Simulation summary

When SbRuO3 [No. 161] is calculated with HISS (remark: doubtful: it relaxed to a cell whose proportions differ from the given one's by over 8%), the volume is 12.1 Å³ per atom. We ran r²SCAN on AlGa2In2Sb5 [No. 119] and found that its hole mass (harmonic mean over directions) is 0.071 m_e. When WZnRa2O6 [No. 225] is calculated with PET-MAD-S 1.6 (machine-learned potential) (remark: without LO-TO splitting), the top optical phonon is 695 cm⁻¹. In the lab, MgB2 (P6/mmm) shows a volume of 9.68 Å³/atom (diffraction). We ran HSE06 on AlB2-type magnesium diboride [No. 191] and found that its volume is 9.5 Å³ per atom. When TiHfSi [No. 139] is calculated with r²SCAN, the volume is 17.1 Å³ per atom. When GaRbO2 [No. 122] is calculated with AM05, the computed smallest direct gap is 3.064 eV. We ran r²SCAN-L on Zn2CaSiGe [No. 63] (remark: doubtful: it includes the strain energy of another functional's geometry) and found that its energy of mixing from CaZn2Si2 and CaZn2Ge2 in the I4/mmm structure is 2.056 meV/atom. We ran sX-LDA on PbCl4 (lead tetrachloride) [No. 121] (pressurized to 4.5 GPa) and found that its lowest optical phonon at the zone centre (negative if imaginary) is 66.85 cm⁻¹. When SrSnO3 (strontium stannate) [No. 167] is calculated with PBEsol, the lowest optical phonon at the zone centre (negative if imaginary) is -28.84 cm⁻¹. When Ca4AsP11 [P1] (-1% biaxial strain in the (100) plane) is calculated with MACE-MPA-0 (machine-learned potential), the volume is 22.5 Å³ per atom. When AgNa2Cl3 [No. 71] (-2% equibiaxial strain in (001)) is calculated with PET-OMat-S+D3(BJ) (machine-learned potential) (remark: without LO-TO splitting), the top optical phonon is 234 cm⁻¹. When LuNaO2 [No. 194] (pressurized to 6 GPa) is calculated with N12, the static permittivity is 12.2. When Cu2GaAlS4 [I-4] is calculated with PBEsol (remark: doubtful), the static permittivity is 9.8. When GaMo2C [No. 160] is calculated with PET-OMat-S (machine-learned potential), the energy of formation is -0.15 eV per atom. Experiment gives CdSnO3 (Pnma) a band gap of 3.0 eV (powder). We ran HSE06 on CdSnO3 (cadmium metastannate) [No. 161] and found that its computed band gap is 2.47 eV. When Zn4BeSe3Te2 [No. 44] (uniaxial strain ε = -1% along [010]) is calculated with HSE06, the computed smallest direct gap is 2.281 eV. We ran mTASK on RbNaAg4Au2S4 [C2/m] and found that its hole mass (harmonic mean over directions) is 0.673 m_e. We ran PBEsol on Sn3Mg [No. 221] (remark: doubtful) and found that its density of states within about 0.2 eV of the Fermi level is 0.526 states/eV per atom and its mean Fermi velocity is 8.125 10⁵ m/s. We ran r²SCAN on Fr2GeCl4 [No. 139] and found that its lowest optical phonon at the zone centre (negative if imaginary) is -140.7 cm⁻¹. We ran r²SCAN on NaCN (sodium cyanide) [No. 62] and found that its computed band gap is 6.46 eV. When PbK2GeBr6 [No. 146] (pressurized to 3 GPa) is calculated with HSE06, the change in volume is -15.36 %. When IrTi6Sb [No. 200] is calculated with HISS, the bulk modulus is 167 GPa. When GaFe3 [No. 71] is calculated with PBEsol+SOC, the computed band gap is 0.00 eV. When TiNaSe2 [No. 119] is calculated with r²SCAN, the elastic constant C33 is 67.38 GPa, the elastic constant C44 is -3.94 GPa and the largest spin moment on one atom is 0.897 μB.